Simulation summary

1. AlVO4 (space group Cmcm): r²SCAN+U calculated smallest valence-to-conduction band separation at the same k-point 3.56 eV
2. Be₇C₂N₂ (space group P-4m2): hybrid DFT (HSE06) calculated smallest valence-to-conduction band separation at the same k-point 2.77 eV
3. chalcopyrite AgAlSe₂ (space group I-42d): hybrid DFT (HSE06) calculated smallest valence-to-conduction band separation at the same k-point 2.31 eV; vs experiment: band gap = 2.55 eV (chalcopyrite)
4. Tb3Cu3Sb4 (space group I-43d): hybrid DFT (HSE06) (remark: 4f levels left out) calculated smallest valence-to-conduction band separation at the same k-point 0.65 eV, calculated fundamental gap including spin–orbit effects 0.48 eV
5. X1-Nd₂SiO₅: hybrid DFT (HSE06) (remark: 4f levels left out) calculated smallest valence-to-conduction band separation at the same k-point 6.44 eV
6. Sr3CaSc3In4GaO16 (space group Pm): hybrid DFT (HSE06) calculated smallest valence-to-conduction band separation at the same k-point 4.61 eV, calculated fundamental gap including spin–orbit effects 4.50 eV
7. Mn2TiO6 (space group C2/m): r²SCAN+U calculated smallest valence-to-conduction band separation at the same k-point 1.81 eV
8. Li2PbNiO4 (space group P4122): r²SCAN+U calculated smallest valence-to-conduction band separation at the same k-point 1.42 eV
9. Zn₃(PO₄)₂ (space group P-1): hybrid DFT (HSE06) calculated smallest valence-to-conduction band separation at the same k-point 5.48 eV, crystal density 4.32 g/cc, decomposition energy ΔEd (compound minus competing phases) 38 meV per atom; vs experiment: Zn3(PO4)2 (monoclinic): density = 4 g/cm³ (288 K)
10. ScSeBr (space group Pmmn): hybrid DFT (HSE06) calculated smallest valence-to-conduction band separation at the same k-point 2.41 eV
11. AgScTe₂ (space group P3m1): hybrid DFT (HSE06) calculated smallest valence-to-conduction band separation at the same k-point 1.80 eV
12. HgInAlTe₄ (space group I-4): HSE06+D3 calculated smallest valence-to-conduction band separation at the same k-point 1.63 eV, crystal density 6.28 g/cc, decomposition energy ΔEd (compound minus competing phases) 10 meV per atom
13. BeP₂ (space group Pna2₁): hybrid DFT (HSE06) calculated smallest valence-to-conduction band separation at the same k-point 2.54 eV, crystal density 2.41 g/cc, decomposition energy ΔEd (compound minus competing phases) 19 meV per atom; vs experiment: BeP2 (phase not stated): density = 2.49 g/cm³
14. TiGeO₄ (space group Cmmm): hybrid DFT (HSE06) calculated smallest valence-to-conduction band separation at the same k-point 2.97 eV, calculated fundamental gap including spin–orbit effects 2.97 eV, crystal density 5.20 g/cc, decomposition energy ΔEd (compound minus competing phases) 24 meV per atom
15. ordered Hf₀.₅Ti₀.₅O₂ (space group I4₁/amd): hybrid DFT (HSE06) calculated smallest valence-to-conduction band separation at the same k-point 5.30 eV
16. HP-Bi₂O₃ (space group P31c): r²SCANh calculated smallest valence-to-conduction band separation at the same k-point 2.76 eV, calculated fundamental gap including spin–orbit effects 2.63 eV, crystal density 9.69 g/cc; vs experiment: Bi2O3 (bismite, P21/c): density = 9 g/cm³; Bi2O3 (phase not stated): band gap = 2.8 eV (n-type electrode); Bi2O3 (β, tetragonal, P-421c): band gap = 2.58 eV
17. CdAlGe3Si3AsS (space group R3m): hybrid DFT (HSE06) calculated smallest valence-to-conduction band separation at the same k-point 1.23 eV
18. Cs4ZnSnBi2Te2 (space group C2): hybrid DFT (HSE06) calculated smallest valence-to-conduction band separation at the same k-point 1.33 eV, calculated fundamental gap including spin–orbit effects 1.06 eV, crystal density 4.86 g/cc, decomposition energy ΔEd (compound minus competing phases) 71 meV per atom
19. Na2BaCoO4 (space group I-42m): r²SCAN+U calculated smallest valence-to-conduction band separation at the same k-point 1.93 eV, calculated fundamental gap including spin–orbit effects 1.71 eV
20. Zn₃Te₂S (space group P2₁): r²SCANh calculated smallest valence-to-conduction band separation at the same k-point 2.44 eV, calculated fundamental gap including spin–orbit effects 2.27 eV, crystal density 5.29 g/cc, decomposition energy ΔEd (compound minus competing phases) 38 meV per atom
21. orthorhombic antiperovskite Ca₃SiO (space group Pnma): hybrid DFT (HSE06) calculated smallest valence-to-conduction band separation at the same k-point 0.63 eV, crystal density 2.62 g/cc, decomposition energy ΔEd (compound minus competing phases) -17 meV per atom; vs experiment: band gap = 0.87 eV (powder, diffuse reflectance)
22. BeS (space group Imm2): hybrid DFT (HSE06) calculated smallest valence-to-conduction band separation at the same k-point 3.14 eV
23. CuNb₂HS₄ (space group Pmma): HSE06+D3 calculated smallest valence-to-conduction band separation at the same k-point 1.67 eV, calculated fundamental gap including spin–orbit effects 0.99 eV, crystal density 5.45 g/cc, decomposition energy ΔEd (compound minus competing phases) 8 meV per atom
24. CuIn₃Se₅ (space group P1): hybrid DFT (HSE06) calculated smallest valence-to-conduction band separation at the same k-point 1.19 eV
25. GeSe2S8O18F6 (space group P-1): r²SCAN+D4 calculated smallest valence-to-conduction band separation at the same k-point 2.10 eV
26. Zn₂InOF₅ (space group P2₁): hybrid DFT (HSE06) calculated smallest valence-to-conduction band separation at the same k-point 3.42 eV
27. BaCu2Ge2O7 (space group Pnma): r²SCAN+U calculated smallest valence-to-conduction band separation at the same k-point 2.46 eV
28. Mg₂Hf₂Te₄IBr₃ (space group P-3m1): hybrid DFT (HSE06) calculated smallest valence-to-conduction band separation at the same k-point 0.08 eV
29. BaLa₂Te₄ (space group Fd-3m): hybrid DFT (HSE06) calculated smallest valence-to-conduction band separation at the same k-point 2.57 eV, crystal density 4.73 g/cc, decomposition energy ΔEd (compound minus competing phases) 106 meV per atom
30. Ba₂InHO₃ (space group P4/nmm): hybrid DFT (HSE06) calculated smallest valence-to-conduction band separation at the same k-point 4.01 eV, crystal density 5.92 g/cc, decomposition energy ΔEd (compound minus competing phases) 72 meV per atom
31. Zn₂GeP₂Te (space group I-4m2): hybrid DFT (HSE06) calculated smallest valence-to-conduction band separation at the same k-point 0.73 eV
32. NF₃ (space group P2₁3): HSE06+D3 calculated smallest valence-to-conduction band separation at the same k-point 9.46 eV, crystal density 1.75 g/cc, decomposition energy ΔEd (compound minus competing phases) -475 meV per atom